Calculated properties

ordered W₀.₅Mo₀.₅Se₂ [No. 187], biaxial ε_∥ = +0.8%, (0001) plane by GLLB-SC -> theoretical band gap E_g 1.37 eV [measured: W0.5Mo0.5Se2 (monolayer, P63/mmc): optical gap = 1.57 eV (monolayer, 300 K, photoluminescence)]
Co2AgCu2 [C2/m], +2% uniaxial strain along [001] by GGA-PBEsol -> net magnetic moment μ 0.65 μB per atom
Al2 As2 B1 Sb1 [No. 44] by MACE-MPA-0+D3(BJ) (machine-learned potential) -> atomic volume 21.0 Å^3/atom
Co1 Ni1 Pt1 [No. 44], uniaxial [100] strain of -0.75% by DFT-LDA -> density of states N(E) averaged over approximately E_F ± 0.2 eV 0.997 states/eV per atom, mean carrier speed at the Fermi energy 3.137 10⁵ m/s, spin polarization near E_F -54.40 %, largest single-site spin moment (m_max) 1.763 μB
Al1 B3 N4 [No. 44] by PBE+D3(BJ) -> atomic volume 9.9 Å^3/atom
C1 Ni3 Zn1 [No. 221], constrained to the MgCNi₃ lattice by GGA-PBEsol (remark: without LO-TO splitting) -> ω_max(Γ) 590 cm⁻¹
As2 Mg1 Sn1 [No. 160], uniaxial [11-20] strain of -0.75% by GGA-PBEsol -> unit-cell parameter a 4.294 Å, lattice parameter c 20.80 Å, mass density 4.419 g/cc, average nearest-neighbor distance 2.580 Å, shortest center-to-vertex distance in the Mg coordination polyhedron 2.532 Å, distance from Mg to its farthest first-shell neighbor 2.716 Å
Ge2 O8 Sn1 Zr1 [No. 25] by PBE+D3(BJ) -> theoretical E_g (direct) 0.881 eV
Ge2Si [Imm2], at 8 GPa by r2SCAN meta-GGA (remark: doubtful) -> electron effective mass m* 0.25 m0
ThCr2Si2-type BaCo₂As₂ by GGA-PBE -> density of states N(E) averaged over approximately E_F ± 0.2 eV 0.744 states/eV per atom, spin polarization near E_F 30.50 %, largest single-site spin moment (m_max) 0.493 μB
O2 Pt1 S2 Sr2 [No. 44] by vdW-DF-C09 (remark: doubtful) -> density of states N(E) averaged over approximately E_F ± 0.2 eV 0.130 states/eV per atom
Cd2 Pb1 Se1 Te2 [No. 44], at 2 gigapascals by GGA-PBEsol -> atomic volume 34.1 Å^3/atom
Cl2 H2 K2 Sr1 [No. 123], at 4 gigapascals by PBE+D3(BJ) -> theoretical band gap E_g 2.60 eV
Mo1 Nb1 Ru6 [No. 187] by MACE-MPA-0 (machine-learned potential) -> atomic volume 14.7 Å^3/atom
Al1 Ge2 S5 Sb1, isolated sheet, -1.6% in-plane biaxial strain by GGA-PBEsol (remark: doubtful) -> EA 4.25 eV
Ca2MgH4P2O10 [P-1], -2% biaxial strain in the (001) plane by MACE-MPA-0 (machine-learned potential) -> elastic strain energy 4.513 meV/atom, average in-plane stress (tensile positive) -3.692 GPa
S1 Se2 Te1 W2 [No. 156], P3m1 atomic arrangement with 5% mixed pairs by PET-MAD-S 1.6+D3(BJ) (machine-learned potential) -> energy relative to the P3m1 ordering with 0% unlike pairs 0.494 meV/atom
Mo2 Nb1 Si4 Zr1 [No. 47] by GGA-PBE (remark: doubtful: it includes the strain energy of another functional's geometry) -> heat of formation -0.20 eV per atom
F1 K3 Te1 [No. 221], biaxial ε_∥ = -2.4%, (001) plane by GGA-PBEsol -> atomic volume 27.5 Å^3/atom
Br3 V1 [No. 148] by rev-vdW-DF2 -> net magnetic moment μ 0.50 μB per atom
Cd1 Hg1 Se1 Te1 [No. 156], biaxial ε_∥ = -1%, (0001) plane by GGA-PBE -> atomic volume 33.1 Å^3/atom
Hf2 Ir1 Nb1 O8 [No. 35] by HSE06 hybrid DFT -> theoretical band gap E_g 1.82 eV
Nb1 O8 Si2 Zr1 [No. 119], uniaxial [001] strain of +1.2% by GGA-PBE -> theoretical band gap E_g 0.00 eV
ordered SnS₀.₅Te₀.₅ [No. 123], constrained to the Pb₂STe lattice by PW91 -> theoretical band gap E_g 0.00 eV